Calculated properties

hexagonal ZnPdGd (P-62m, No. 189) / r²SCAN / average volume per atom: 19.9 Å^3/atom
CoSb2-type iridium pernitride, B$_{\mathrm{i}}$ center / r²SCAN / effective volume of one added boron atom: 11.3 Å³
tetragonal Al$_{2}$AuBaGe (001) (I4mm, No. 107) / r²SCAN (remark: on the first side of (001), O next to Ba, H to Au and Ba) / r²SCAN barrier height ΔE‡ for dissociating adsorbed H$_{2}$O: 0.52 eV / energy of the H$_{2}$O dissociation transition state with the r2SCAN functional: -0.306 eV
orthorhombic RuGd$_{3}$O$_{7}$ (001) (Cmc2$_{1}$, No. 36) / r²SCAN / surface energy σ: 1.25 J/m²
hexagonal Hf$_{5}$Si$_{3}$N (P6$_{3}$/mcm, No. 193) / PBEsol / bulk modulus B$_{0}$: 175 GPa
orthorhombic In$_{5}$Sc$_{3}$ (Cmmm, No. 65) / r²SCAN / average volume per atom: 22.5 Å^3/atom
MgZnS2 (P-4m2) / a hybrid's calculation of manganese's light (HSE06 ΔSCF on r²SCAN+U's structure, scaled to measurement) / emission energy E$_{em}$ of Mn²⁺: 2.157 eV
tetragonal tungsten trioxide (P4/nmm, No. 129) / r²SCAN / bulk modulus B$_{0}$: 165 GPa; vs observed: WO3 (P21/c): bulk modulus = 27 GPa
tetragonal BeZn$_{3}$Se$_{4}$ (I-42m, No. 121) / r²SCAN+rVV10 / hydrogenic donor ionization energy E$_{D}$: 28.9 meV / a$_{B}$* of a hydrogen-like donor: 27.8 angstrom / static dielectric constant for point-charge screening: 8.9
monoclinic In$_{7}$YSe$_{20}$ (001) (Cm, No. 8) / r²SCAN+rVV10 / surface energy σ: 0.23 J/m²
orthorhombic Ag$_{2}$SiTe$_{3}$ (Imm2, No. 44) / r²SCAN+rVV10 / crystal density: 5.79 g/cm^3 / energy relative to competing phases: 40 meV per atom / cohesive energy (E$_{coh}$): 3.16 eV per atom / electronic DOS g(E$_{F}$): 0.12 per eV per atom
triclinic VBiSrO$_{5}$ (P-1, No. 2) / r²SCAN+rVV10 / crystal density: 5.78 g/cm^3 / energy relative to competing phases: -13 meV per atom / cohesive energy (E$_{coh}$): 5.52 eV per atom
B19 PtTi (Pmma, No. 51) / r²SCAN (remark: the magnetic order is undecided) / largest atomic magnetic moment: 0.33 μB / magnetisation μ$_{0M}$: 0.00 T / magnitude of the spin polarisation P at the Fermi energy: 0.00 % / energy of the lowest non-ferromagnetic order relative to the ferromagnetic state: -3 meV per magnetic atom
CaEuN2 (C2/m) / r²SCAN+rVV10 / Wulff-averaged surface energy: 0.932 J/m² / Wulff area fraction of the main facet family: 52 % / equilibrium crystal shape (ECS) flatness: 1.19 / elongation ratio of the Wulff shape: 1.01 / sphericity Ψ of the equilibrium particle shape: 0.88 / formation energy E$_{f}$ of 5 nm NPs: -0.893 eV per atom
Mo2TeSe3 (Cmce) / the study of doping limits (r²SCAN+rVV10, against HSE06's band edges) / n-type doping limit (E$_{CBM}$ − E$_{F}$): -0.92 eV
orthorhombic Mg$_{16}$PS$_{15}$ (Fmm2, No. 42) / r²SCANh / formation enthalpy: -1.56 eV per atom